First-principles data

[DFT (LDA)] zinc blende CdTe, +1% biaxial strain in the (001) plane: calculated minimum vertical band gap = 0.568 eV [lab value: unstrained CdTe (F-43m): band gap 1.5 eV (bulk)]
[HSE06@PBE] antifluorite Li2Se (Fm-3m), at 6 GPa: calculated minimum vertical band gap = 5.105 eV
[WC] NaLi2P (Fm-3m, no. 225): calculated minimum vertical band gap = 2.384 eV
[PBE0@PBE] LiZnN (F-43m, no. 216): calculated minimum vertical band gap = 2.541 eV [lab value: band gap 1.98 eV (photoacoustic spectroscopy)]
[HSE06@PBE] MgZnSSe (Pmm2, no. 25), +1.6% biaxial strain in the (010) plane: calculated minimum vertical band gap = 2.973 eV
[WC] hexagonal diamond Si, +1.5% biaxial strain in the (10-10) plane: calculated minimum vertical band gap = 0.876 eV [lab value: unstrained Si (phase not stated): smallest direct gap 3.4 eV (4.2 K, at the Γ point)]
[DFT-PBEsol] wurtzite ZnS: calculated minimum vertical band gap = 2.163 eV [lab value: band gap 3.87 eV]
[GW (G₀W₀@PBE)] c-BP, at 12 GPa: calculated minimum vertical band gap = 4.365 eV [lab value: BP (F-43m): smallest direct gap 4.25 eV (film, photo- and electroreflectance)]
[HSE06@PBE] InAl2P3 (P3m1, no. 156), on the lattice of GaAl2P3: calculated minimum vertical band gap = 3.063 eV
[HSE06@PBE] Sr2PI (R-3m): calculated minimum vertical band gap = 2.416 eV
[HSE06@PBE] ZnGeN2 (R-3m), +1% biaxial strain in the (0001) plane: calculated minimum vertical band gap = 2.065 eV [lab value: unstrained ZnGeN2 (Pna21): band gap 3.3 eV (approximate value)]
[r2SCAN0] BaAlGeH (P3m1, no. 156): calculated minimum vertical band gap = 2.542 eV
[rev-vdW-DF2] Sc2GaN3 (Immm): calculated minimum vertical band gap = 1.702 eV
[GW (G₀W₀@PBE)] tetragonal ZnF2, +3% biaxial strain in the (001) plane: calculated minimum vertical band gap = 7.200 eV [lab value: unstrained ZnF2 (P42/mnm): band gap 7.0 eV]
[SCAN] fluorite-type BaCl2, at 6 GPa: calculated minimum vertical band gap = 6.134 eV
[DFT (LDA)] AlBN2 (Pm, no. 6), +3.6% shear strain between [010] and [100]: calculated minimum vertical band gap = 3.094 eV
[GW (G₀W₀@PBE)] Al2PSb (P-4m2), +2% uniaxial strain along [100], other dimensions held: calculated minimum vertical band gap = 1.124 eV
[DFT-HSE06] beta-BeO, +1.5% shear strain between [100] and [001]: calculated minimum vertical band gap = 9.138 eV [lab value: unstrained BeO (P63mc): band gap 10.6 eV]
[GW (G₀W₀@PBE)] zinc-blende AlAs (F-43m): calculated minimum vertical band gap = 2.714 eV [lab value: smallest direct gap 2.9 eV (300 K)]
[PW91] ScInAlN3 (P3m1): calculated minimum vertical band gap = 2.300 eV
[GW (G₀W₀@PBEsol)] GaAlN2 (P4/mmm), at 10 GPa: calculated minimum vertical band gap = 3.998 eV
[HSE06@PBE] InAl2P2As (I-4m2, no. 119), -1.5% biaxial strain in the (001) plane: calculated minimum vertical band gap = 2.540 eV
[HSE06@PBE] LiBeSb (P4/nmm, no. 129): calculated minimum vertical band gap = 1.313 eV
[DFT (LDA)] NaInO2 (R-3m): calculated minimum vertical band gap = 2.248 eV [lab value: band gap 3.9 eV (rhombohedral delafossite, powder, diffuse reflectance spectroscopy)]